Within PET-OMat-S (machine-learned potential), triclinic Pt3NiRh6Ir4 (space group #1) is found to have a bulk modulus of 268 GPa.

Within HSE06, TaVGe (space group Pnma) is found to have a bulk modulus of 213 GPa.

Within rVV10, monoclinic TaZrHf2S8 (space group #12) is found to have a bulk modulus of 42 GPa.

Within PET-OMat-S (machine-learned potential), monoclinic AuPd5 (space group #12) is found to have a bulk modulus of 159 GPa.

YS2 (space group P-1) was studied in r2SCAN, where its bulk modulus equals 76 GPa.

Within MACE-MPA-0 (machine-learned potential), MnNiF6 (space group R-3) is found to have a bulk modulus of 33 GPa.

Within PBEsol, Ba2CoVO6 (space group Fm-3m) (remark: doubtful: the run may have ended in a false, metastable or unconverged electronic or spin state) is found to have a bulk modulus of 87 GPa.

tetragonal Ni3Hf8Ge (space group #89) was studied in MACE-MPA-0 (machine-learned potential), where its bulk modulus equals 132 GPa.

tetragonal Tl2SeI4 (space group #139) was studied in PET-MAD-S 1.6 (machine-learned potential), where its bulk modulus equals 12 GPa.

Within MACE-MPA-0 (machine-learned potential), monoclinic CdMgTeSe (space group #9) is found to have a bulk modulus of 38 GPa.

monoclinic Ta3Te2Se4 (space group #8) was studied in r2SCAN+D3(BJ), where its bulk modulus equals 38 GPa.

Within PET-OMat-S (machine-learned potential), tetragonal MnZrGe2 (space group #129) is found to have a bulk modulus of 113 GPa.

orthorhombic Hg2CdS3 (space group #44) was studied in Stillinger-Weber (force field), where its bulk modulus equals 66 GPa.

Within PBEsol, monoclinic NiPt5 (space group #6) is found to have a bulk modulus of 268 GPa.

Within PBEsol, monoclinic Al5Ni2Ti4 (space group #10) is found to have a bulk modulus of 125 GPa.

Within MACE-MPA-0 (machine-learned potential), Pd4SeS7 (space group R3) is found to have a bulk modulus of 66 GPa.

InAuNiSn (space group C2/m) was studied in PBEsol, where its bulk modulus equals 109 GPa.

orthorhombic MgCa3S2O2 (space group #65) was studied in r2SCAN, where its bulk modulus equals 76 GPa.

Y8Zn2In (space group C2/m) was studied in PBEsol, where its bulk modulus equals 51 GPa.

Within PBEsol, orthorhombic PdIrSi2 (space group #26) is found to have a bulk modulus of 199 GPa.

triclinic Ta2Cu3O8 (space group #2) was studied in PBEsol (remark: not the ground state), where its bulk modulus equals 117 GPa.

Within PBEsol, trigonal HgCd5Se6 (space group #157) is found to have a bulk modulus of 52 GPa.

Ti3AlC (space group Pm-3m) was studied in MACE-MPA-0 (machine-learned potential), where its bulk modulus equals 158 GPa. Experimentally, it has a bulk modulus of 140.4 GPa (powder).

Within PBEsol, rhombohedral In3Mg2 (space group #166) is found to have a bulk modulus of 45 GPa.

Within PET-OMat-S (machine-learned potential), monoclinic AuPd6Sb2 (space group #12) is found to have a bulk modulus of 94 GPa.

Ti3Pt2NiGe3 (space group Imm2) was studied in MACE-MPA-0 (machine-learned potential), where its bulk modulus equals 153 GPa.

Hf2Sn2S5Se3 (space group Pm) was studied in PET-MAD-S 1.6+D3(BJ) (machine-learned potential), where its bulk modulus equals 34 GPa.

Within PBEsol, trigonal Al4Fe3Mn2 (space group #164) is found to have a bulk modulus of 161 GPa.

Y2Sc2CSn2 (space group I4/mmm) was studied in PBEsol, where its bulk modulus equals 82 GPa.

Within PET-MAD-S 1.6 (machine-learned potential), monoclinic Zn3STeSe (space group #9) is found to have a bulk modulus of 59 GPa.

Sr2CaAu2 (space group P4/mbm) was studied in MACE-MPA-0 (machine-learned potential), where its bulk modulus equals 31 GPa.

trigonal Sr2SH2 (space group #164) was studied in r2SCAN, where its bulk modulus equals 43 GPa.